crystal & symmetry & system & theory & remark & result & experimental value \\
\hline
rutile SnO2 & - & -2% biaxial strain in the (001) plane & GW (G0W0@PBE) & - & theoretical smallest direct gap 1.996 eV & SnO2 (P42/mnm): band gap = 3.6 eV (n-type) \\
GeBiSbS4 & R3m & +1% biaxial strain in the (0001) plane & rev-vdW-DF2 & doubtful: the gap is so narrow that the bands may be inverted & hole mass (harmonic mean over directions) 0.633 m_e & - \\
AgCuHgI4 & P222 & - & PET-MAD-S 1.6 (machine-learned potential) & - & lowest optical phonon at the zone centre (negative if imaginary) 23.62 cm⁻¹ & - \\
Zr6PdZn & Pm-3 & - & PBEsol & - & formation energy -0.24 eV per atom & - \\
chalcopyrite AgGaS2 & I-42d & - & LDA & - & volume 20.5 Å³ per atom & volume = 21.30 Å³/atom (diffraction) \\
Cd5S2Se2Te & I-4m2 & - & PW91 & - & theoretical smallest direct gap 0.364 eV & - \\
ScNbO4 & P-4m2 & - & optB86b-vdW & - & theoretical band gap 1.82 eV & ScNbO4 (monoclinic wolframite-type, P2/c): band gap = 4.8 eV (powder, UV-vis diffuse reflectance) \\
TaW2MoS8 & Pmm2 & -1% uniaxial strain along [100] & rev-vdW-DF2 & - & density of states within about 0.4 eV of the Fermi level 0.277 states/eV per atom; energy relative to the unstrained cell 1.314 meV/atom; uniaxial stress, positive in tension -2.205 GPa & - \\